ferroelectric LN (+1.6% strain along the [0001] axis, no transverse cell relaxation) was studied in PBEsol, where its mean nearest-neighbor separation equals 1.920 Å, its shortest center-to-vertex distance in the Nb coordination polyhedron equals 1.882 Å and its distance from niobium to the furthest atom in its first coordination sphere equals 2.129 Å.
Within PET-OMat-S (machine-learned potential), CZTSe [Amm2] is found to have a cell volume per atom of 23.9 Å³/atom. In experiments on Cu2ZnSnSe4 (I-42m), the volume is 22.93 Å³/atom (diffraction).
AgCl₂Na [P4/mmm] (biaxially strained by +1.6% in the (110) plane) was studied in PBEsol (remark: without LO-TO splitting), where its highest optical phonon frequency at Γ equals 218 cm^-1.
Within PBEsol, Hf2Zr2TiO10 [R-3m] is found to have a cell volume per atom of 10.4 Å³/atom.